zincblende boron monophosphide by PBEsol → cell volume per atom 11.6 Å^3/atom; vs measured: volume 11.77 Å³/atom (diffraction)
PbCdBr4 (P2/m, no. 10), ultrathin sheet, 1 ML by HSE06@PBE → electron affinity (EA) 3.52 eV
trigonal BaSi2 (P-3m1), (11-20) surface, 10.1 Å film by r2SCAN (remark: doubtful: it includes the strain energy of another functional's geometry) → surface energy σ 0.38 J m-2
CsRb4Ca2As3 (I4/mmm, no. 139) by PBE → calculated occupied-unoccupied gap 0.000 eV
InAl2P2As (P3m1, no. 156) by PBE0@PBE → calculated minimum direct energy gap 3.152 eV
PbAs2O6 (P-31m, no. 162) by SevenNet-0 (machine-learned potential) → cell volume per atom 13.3 Å^3/atom
YScSi2O7 (C2), neutral O vacancy (site 1 of 4), 33-atom cell, from the pure elements by r2SCAN → E_form 6.42 eV
ZrSe3 (zirconium triselenide) (P2_1/m, no. 11), ultrathin sheet, 2-layer slab by rev-vdW-DF2 → E_vac − E_VBM 5.40 eV